DFT results

Within PET-OMAD-S (machine-learned potential), MoPd4Ag [Pmmm] (+2.4% biaxial strain in the (010) plane) is found to have an energy relative to the unstrained cell of 11.14 meV/atom and a mean in-plane stress, positive in tension of 4.642 GPa.
Within HSE06+D3(BJ), CH6F6N3As [R-3m, No. 166] (at 3 GPa) is found to have a calculated band gap of 5.24 eV.
Within r²SCAN, CuFe2PdTe8 [C2/m, No. 12] is found to have a density of states within about 0.4 eV of the Fermi level of 0.508 states/eV per atom, a spin polarisation near the Fermi level of -15.25 % and a largest spin moment on one atom of 1.471 μB.
AlAsO4 [C2221, No. 20] (under biaxial strain of -2% in the (001) plane) was studied in LDA, where its hole mass (harmonic mean over directions) equals 2.586 m_e.
Within MS-B86bl, WO3 [Pm-3m] (at 5 GPa) is found to have a volume of 13.7 Å³ per atom. When WO3 (P21/c) at ambient pressure is measured, the volume is 13.22 Å³/atom (diffraction).
Cd7SeTe7Zn [R3m, No. 160] (under biaxial strain of -1% in the (0001) plane) was studied in Stillinger-Weber (force field), where its energy relative to the unstrained cell equals 1.807 meV/atom and its mean in-plane stress, positive in tension equals -0.904 GPa.
Within LDA, Nb4Ti [C2/m, No. 12] (uniaxial [100] strain of +1.6%) is found to have a density of states within about 0.2 eV of the Fermi level of 1.479 states/eV per atom.
Within WC, AgNiPd2Sn2 [P3m1, No. 156] is found to have a density of states within about 0.2 eV of the Fermi level of 0.332 states/eV per atom.
N5Ta3 [Cmcm, No. 63] (under biaxial strain of +1% in the (100) plane, other dimensions fixed) was studied in r²SCAN (remark: doubtful), where its hole mass (harmonic mean over directions) equals 0.554 m_e.
CrHf2Mn [Fm-3m, No. 225] (uniaxial [111] strain of -1%) was studied in r²SCAN, where its magnetic moment equals 0.70 μB per atom.
Within RPA@r2SCAN, AgAlHfPd [P42/mmc, No. 131] is found to have an energy relative to the F-43m order of 9.755 meV/atom.
Within GGA-PBEsol, a sheet of NbS2 (-1% uniaxial strain in its plane, at right angles to a shortest lattice vector) is found to have a lowest optical phonon at the zone centre (negative if imaginary) of 228.4 cm⁻¹.
Within r²SCAN, Y3O2 [R-3m] is found to have a formation energy of -2.43 eV per atom.
Pb5S2SeTe2 [I4mm, No. 107] (at 1.5 GPa) was studied in r²SCAN, where its hole mass (harmonic mean over directions) equals 0.198 m_e.
S4SnW [Pmma, No. 51] was studied in GGA-PBEsol (remark: doubtful: the cells may differ in a second way, such as a distortion that only some of them made, so their differences needn't come from the stated change), where its volume equals 20.2 Å³ per atom.
Within TM, Cs2UBr6 [Fm-3m] (remark: doubtful: it includes the strain energy of another functional's geometry) is found to have a formation energy of -1.82 eV per atom.
Within HSE, AsPSb2Si2Zn2 [C2, No. 5] (under biaxial strain of +1.5% in the (001) plane) is found to have a lattice constant a of 12.86 Å, a lattice constant b of 5.920 Å, a lattice constant c of 5.697 Å, a density of 4.601 g/cm³, a mean distance to the nearest neighbour of 2.418 Å and a shortest distance from Si to its first shell of neighbours of 2.307 Å.
AgAu7CuSn2 [Cm, No. 8] (uniaxial [100] strain of -0.75%) was studied in PET-OMat-S (machine-learned potential), where its volume equals 19.2 Å³ per atom.
Within r²SCAN, In8Sn3 [C2/m] is found to have a density of 7.223 g/cm³ and a mean distance to the nearest neighbour of 3.238 Å.
Co2O6PdRh [R3, No. 146] (ordered R3 structure with 50% unlike-atom pairs) was studied in r²SCAN (remark: doubtful: it includes the strain energy of another functional's geometry), where its formation energy equals -0.96 eV per atom.
In6O12W [R-3, No. 148] (under biaxial strain of +1.6% in the (10-10) plane) was studied in GGA-PBEsol, where its energy relative to the unstrained cell equals 4.302 meV/atom and its mean in-plane stress, positive in tension equals 3.594 GPa.
Within r²SCAN, MgSe2Te4Zn5 [P3m1, No. 156] (under biaxial strain of +1.2% in the (0001) plane) is found to have a calculated smallest direct gap of 1.289 eV.
GaPt2SiZn4 [P-6, No. 174] was studied in HSE (remark: doubtful: it includes the strain energy of another functional's geometry), where its energy relative to the P-6m2 order equals -19.09 meV/atom.
In2Ta [P6222, No. 180] was studied in r2SCAN+SOC, where its density of states within about 0.2 eV of the Fermi level equals 0.637 states/eV per atom.